DFT results

rock-salt LiCl (Fm-3m) by BLYP (remark: without LO-TO splitting) → ω_max(Γ) 116 1/cm [lab value: LiCl (Fm-3m): highest zone-centre phonon = 201 cm⁻¹ (film, far-infrared transmission)]
BaSrTi2O6 (Fm-3m) by DFT (PBEsol) → volume per atom 12 Å3/atom
K2Mg(CO3)2 (R-3m) by MS2 → single-crystal elastic constant C33 59.4 GPa, single-crystal elastic constant C44 11.2 GPa, single-crystal elastic constant C66 60.2 GPa
CdI2-type VCl2 by DFT (PBEsol) → volume per atom 21 Å3/atom
wurtzite CdS (P63mc) by r2SCAN meta-GGA → unit cell dimension a 4.167 Å [lab value: a = 4.137, c = 6.716 Å (hexagonal)]
alpha-K2Hg3Sn2S8 by HSE06 hybrid DFT → heat of formation -0.6 eV per atom
BaNd2ZnO5 (I4/mcm) by revPBE+D3 (remark: 4f levels left out) → calculated energy gap 3.1 eV
bcc Cr by rVV10 → unit cell dimension a 2.870 Å [lab value: a = 2.88 Å (bcc, 298 K)]